DFT results

When LiNbO3-type MgTiO3 is calculated with MACE-MPA-0+D3(BJ) (machine-learned potential), the formation energy is -3.16 eV per atom. Experimentally, MgTiO3 (R-3) has a formation enthalpy of -1570 kJ/mol (298 K, Kubaschewski's thermochemical tables). When the (110) surface of VCr2Mn (space group F-43m) (8.0 Å film) is calculated with GGA-PBEsol (remark: doubtful), the work function is 4.96 eV. When the (10-10) surface of YCu3Ga2 (space group P63/mmc) (3.5 Å film) is calculated with GGA-PBEsol, the density of states within about 0.2 eV of the Fermi level is 0.624 states/eV per atom. We ran HSE on a neutral arsenic-on-gallium antisite defect (site 3 of 4) in Ga2Al2N3As (space group Cm) (32-atom supercell) and found that its density of states within about 0.4 eV of the Fermi level is 0.031 states/eV per atom. When a nitrogen atom occupying a boron lattice site (7-fold site) in NiB4 (space group R-3m) (1 in every 52 substituted) is calculated with PBEsol+DMFT, the largest lasting moment of a d shell in the paramagnet is 0.043 μB and the largest instantaneous moment of a d shell is 1.054 μB. When a lutetium atom occupying an ytterbium lattice site in YbCr2Si2 (space group I4/mmm) (1 in every 5 substituted) is calculated with MS1 (remark: doubtful: the cell isn't fully relaxed; 4f moments left out), the density of states within about 0.4 eV of the Fermi level is 0.548 states/eV per atom, the spin polarisation near the Fermi level is 2.67 %, the net spin moment of the cell is 0.561 μB and the largest spin moment on one atom is 2.741 μB. We ran HSE on the (001) surface of Nb3Al2C (space group P4132) (3.5 Å film) and found that its calculated band gap is 0.00 eV. When the (110) surface of CaScZnGa (space group F-43m) (4.9 Å film) is calculated with HSE, the density of states within about 0.2 eV of the Fermi level is 0.525 states/eV per atom. We ran PET-OMAD-S (machine-learned potential) on the (001) surface of LaRhBN (space group P4/nmm) (22.4 Å film) and found that its surface energy is 0.63 J/m². We ran GGA-PBEsol on a (101) film of SrNi4Sn2 (about 8 Å thick) and found that its work function is 3.77 eV. We ran GGA-PBEsol on Ti2RhPtCu2Al2 (space group P-4m2) and found that its density of states within about 0.4 eV of the Fermi level is 0.562 states/eV per atom. When Ga substituting for In in Pd6InSb (space group P-6m2) (1 in 6) is calculated with GGA-PBEsol, the density of states within about 0.4 eV of the Fermi level is 0.471 states/eV per atom. When Ba2AuP(11-20) (space group R3m) (film 11.4 angstroms in thickness) is calculated with BEEF-vdW, the calculated smallest direct gap is 0.735 eV. We ran GGA-PBEsol on Bi2Ti2O7(110) (space group C2/m) (film 16.7 angstroms in thickness) and found that its ionization energy is 6.22 eV. When a ruthenium atom occupying a cobalt lattice site (14-fold site) in rhombohedral Y2Co17 (1 in every 34 substituted) is calculated with r²SCAN, the density of states within about 0.4 eV of the Fermi level is 0.913 states/eV per atom, the spin polarisation near the Fermi level is -66.81 %, the net spin moment of the cell is 57.02 μB and the largest spin moment on one atom is 1.959 μB. We ran GGA-PBEsol on Cs2SrMnBr6 (space group P-3m1) and found that its formation energy is -1.72 eV per atom. When a neutral Hf interstitial in HfZr2 (space group P6/mmm) (36-atom cell, Zr-rich) is calculated with optB88-vdW (remark: doubtful: it includes the strain energy of another functional's geometry), the formation energy is 4.57 eV. We ran GGA-PBEsol on RbSb2(110) (space group C2/m) (film 4.0 angstroms in thickness) and found that its surface energy is 0.31 J/m². When K4Ba4Hg4Bi3Sb (space group P-43m) is calculated with SevenNet-l3i5 (machine-learned potential), the formation energy is -0.62 eV per atom. We ran optB88-vdW on a neutral Co vacancy (next to 6 Co, 1 Cu and 7 Ti) in Ti3Co4Cu (space group R-3m) (32-atom cell, from the pure elements) (remark: doubtful: it includes the strain energy of another functional's geometry) and found that its formation energy is 1.26 eV. We ran r²SCAN on Hf3Pt2NiAl3 (space group P-62m) and found that its bulk modulus is 170 GPa. We ran r²SCAN on a nitrogen atom occupying an oxygen lattice site in La3GaO (space group R-3m) (1 in every 7 substituted) and found that its density of states within about 0.4 eV of the Fermi level is 0.619 states/eV per atom. We ran r²SCAN on a bismuth atom occupying a germanium lattice site in Zr4AuGe (space group P4/mcc) (1 in every 4 substituted) and found that its density of states within about 0.4 eV of the Fermi level is 0.835 states/eV per atom. When a zinc atom occupying an aluminum lattice site in Hf2Cr3Al (space group R-3m) (1 in every 4 substituted) is calculated with r²SCAN, the density of states within about 0.4 eV of the Fermi level is 1.039 states/eV per atom. When neutral interstitial germanium in Y8Ge3PS4 (space group R-3m) (32-atom supercell) is calculated with r2SCAN+SOC, the density of states within about 0.4 eV of the Fermi level is 0.224 states/eV per atom. When Rh2Ni3(001) (space group Immm) (film 19.2 angstroms in thickness) is calculated with HSE12s (remark: doubtful: the cells may be in different spin or electronic states, so their differences needn't come from the stated change), the density of states within about 0.2 eV of the Fermi level is 0.338 states/eV per atom, the spin polarisation near the Fermi level is -36.62 % and the largest spin moment on one atom is 1.442 μB. We ran SCAN on MgAgInSe2S (space group Cm) (remark: doubtful: it includes the strain energy of another functional's geometry) and found that its formation energy is -0.81 eV per atom. We ran HSE on a neutral P vacancy (site 1 of 3) in TaNb7As3P5 (space group C2) (32-atom cell, from the pure elements) (remark: doubtful: it includes the strain energy of another functional's geometry) and found that its formation energy is 4.91 eV. When a neutral sulfur-on-lead antisite defect (site 2 of 2) in Mg2Pb3S5 (space group C2/m) (40-atom supercell, referenced to the pure elements) is calculated with AM05 (remark: doubtful: it includes the strain energy of another functional's geometry), the formation energy is 2.22 eV. We ran MACE-MPA-0 (machine-learned potential) on neutral interstitial hydrogen in CaNi4Al8 (space group C2/m) (26-atom supercell, referenced to the pure elements) and found that its formation energy is 0.18 eV. When Sn substituting for Ni in Ni2GeO4 (space group Fd-3m) (6.25% Sn) is calculated with PBEsol+DMFT, the largest lasting moment of a d shell in the paramagnet is 1.886 μB and the largest instantaneous moment of a d shell is 1.918 μB. We ran r²SCAN on a neutral gold monovacancy in Ti4AuInN2 (space group P-6m2) (32-atom supercell) and found that its mean outward shift of the defect site's first shell of neighbours is -0.012 Å and its largest shift of a host atom is 0.036 Å.